First-principles data

α-BeO by HSEsol (remark: without LO-TO splitting) -> highest optical phonon frequency at Γ 907 cm⁻¹; vs measured: highest zone-centre phonon 1097 cm⁻¹ (bromellite, Raman)
NaBaSbS$_3$ [P2$_1$/c] by DFT-r2SCAN -> lattice thermal conductivity κ$_a$ at 300 K from r2SCAN BTE calculations 1.04 W/mK, lattice thermal conductivity along the b axis at 300 K (BTE, r2SCAN) 0.91 W/mK, c-axis lattice thermal conductivity at 300 K from the Boltzmann transport equation with r2SCAN 1.02 W/mK, phonon MFP at 50% of cumulative κ$_L$ at 300 K from the Boltzmann transport equation with r2SCAN 19.2 nm, directionally averaged lattice thermal conductivity κ$_l$ at 300 K for a monoisotopic composition (Peierls–Boltzmann equation, r2SCAN) 1.01 W/mK, r2SCAN BTE 4ph share of heat-carrying phonon scattering at T = 300 K 8.6 %
CaGeTe$_2$ [R$\bar{3}$m] by r2SCAN+rVV10 -> atomic volume 29 Å3/atom
AgHg$_2$InTe$_4$ [I$\bar{4}$2m] by r2SCAN+rVV10 -> crystal density 6.91 g/cc, energy above the lowest-energy combination of other phases 1 meV atom⁻¹, atomization energy per atom 2.41 eV atom⁻¹
SrZnO$_2$(102) [Pnma] by DFT-r2SCAN -> E$_{surf}$ 1.2 J m⁻²
NaGaW2O8 [P2/c] by r2SCAN's bands fitted to HSE06's (with spin-orbit coupling) -> bandgap of the input band structure (HSE06 with SOC) 4.63 eV
CeCu₂K₂S₄ [C2/m] by DFT-HSE06 -> net spin moment 0.0 μB/atom
Sc$_6$NiTe$_2$ [P$\bar{6}$2m] by r2SCAN+rVV10 -> net spin moment 0.1 μB/atom
Ca₂MnO₆W [P2₁/c] by r2SCAN+U -> E$_f$ -2.8 eV atom⁻¹
LaCO [C2/m] by DFT-r2SCAN -> E$_f$ -2.1 eV atom⁻¹; vs measured: formation enthalpy -1339 kJ/mol for La2O2C2 (CO equilibrium pressure over La2O3 + C)
LiNbN$_2$ [Pnma] by DFT-r2SCAN -> atomic volume 12 Å3/atom
PuPtP [P6$_3$/mmc] by DFT-r2SCAN -> maximum local magnetic moment 4.92 Bohr magnetons, magnetic polarization J 0.00 T, abs((N_↑ − N_↓)/(N_↑ + N_↓)) at E$_F$ 0.00 %, energy of the lowest non-ferromagnetic order relative to the ferromagnetic state -13 meV per magnetic atom
Ti$_2$ZnN [Cmcm] by r2SCAN+rVV10 -> bulk elastic modulus 169 GPa
Ta5Ga2Sn [Fmmm] by DFT-r2SCAN -> atomic volume 17 Å3/atom
rocksalt ScAs by DFT-PBEsol -> atomic volume 20 Å3/atom; vs measured: volume 20.39 Å³/atom (diffraction)
CsCuO$_2$ [Cmcm] by Boltzmann equation in r2SCAN+U -> κ$_C$/(κ$_P$ + κ$_C$) at T = 300 K (r2SCAN+U phonon BTE) 5.85 %, ratio of maximum to minimum directional lattice thermal conductivity at 300 K from the Boltzmann transport equation with r2SCAN+U 10.78, smallest principal value of the lattice thermal conductivity tensor at 300 K from the Boltzmann transport equation with r²SCAN+U 1.08 W/mK, average phonon linewidth-to-frequency ratio at 300 K from the Boltzmann transport equation with r2SCAN+U 4.11 %, directionally averaged κ$_L$ at 300 K (BTE, r2SCAN+U) 4.62 W/mK